DFT results

* monoclinic C5H8NO3PS [P2_1/c, #14], at 1.5 GPa: r2SCAN+D3(BJ) (remark: doubtful: two programs disagree under rVV10) cell parameter along the b axis 10.58 Å, cell parameter along the c axis 8.916 Å
* monoclinic C2H9N4O4As [Cc, #9], at 1.5 GPa: r2SCAN+D3(BJ) (remark: doubtful: two programs disagree under rVV10) cell parameter along the b axis 6.502 Å, cell parameter along the c axis 15.88 Å, relative volume change -6.846 %
* orthorhombic CoPt2Ni3 [Pmmm, #47], at 4 GPa: r2SCAN (remark: doubtful: two programs disagree under PBEsol) cell parameter along the b axis 3.532 Å
* orthorhombic C2H2N2O [Pnma, #62]: HSE06+D3 (remark: doubtful: two programs disagree under rVV10) cell parameter along the b axis 5.351 Å; vs observed: a = 8.519, b = 5.427, c = 7.235 Å (single crystal, 293 K, single-crystal X-ray diffraction, on the paper's own axes)
* monoclinic C24H14N2O2Te2 [P2_1/c, #14]: HSE06+D3 (remark: doubtful: two programs disagree under rVV10) cell parameter along the b axis 4.722 Å
* MnP-type vanadium monosulfide, +1.6% uniaxial strain along [100]: r2SCAN (remark: doubtful) cell parameter along the b axis 3.195 Å; vs observed: VS (Pnma): a = 5.854, b = 3.31, c = 5.825 Å (diffraction, on the paper's own axes)
* monoclinic Ba5BiPO2 [Cm, #8]: r2SCAN cell parameter along the b axis 5.506 Å, cell parameter along the c axis 7.851 Å, theoretical density 5.432 g/cm3, lattice angle β of the conventional cell 108.4 degrees
* triclinic C8H6N2O2Se4 [P-1, #2], +0.8% biaxial strain in the (100) plane: r2SCAN+D3(BJ) cell parameter along the b axis 6.043 Å, cell parameter along the c axis 10.72 Å, theoretical density 2.735 g/cm3, mean nearest-neighbor separation 1.320 Å, minimum first-shell distance around N 1.359 Å, longest N–neighbour distance in the first coordination sphere 1.456 Å